Calculated properties

At the DFT-PBEsol level, the AlBP₂ (11-20) surface in P3m1 (7.0 Å film) shows an ionization energy of 5.24 eV.
According to PBE+D3(BJ), a sheet of GeS2 in P42/nmc (4 layers) has an ionization energy of 5.63 eV.
At the PW91 level, the (100) surface of Li3PS4 in I-42m (5.5 Å film) shows an ionization energy of 5.73 eV.
At the DFT (LDA) level, a 2D sheet of ordered SnS₁.₅Se₀.₅ in Pm (1 layer) (remark: doubtful) shows an ionization energy of 6.42 eV.
At the HSE06@PBE level, the Li₂PtF₆ (0 0 1) surface in P4₂/mnm (13.7 Å film) shows an ionization energy of 8.52 eV.
According to r²SCAN+rVV10, a 2D sheet of BiSb₅Se₂Te₇ in Cm (2 layers) (remark: doubtful) has an ionization energy of 5.14 eV.
At the DFT-PBEsol level, the (001) surface of Ta3N5 in Cmcm (15.4 Å film) shows an ionization energy of 4.77 eV. In the lab, Ta3N5 (orthorhombic, Cmcm) shows an ionisation energy of 6.2 eV (nanostructure, UPS).
At the DFT-PBEsol level, the ZrO₂ (1 0 0) surface in P4₂/nmc (7.2 Å film) shows an ionization energy of 5.88 eV.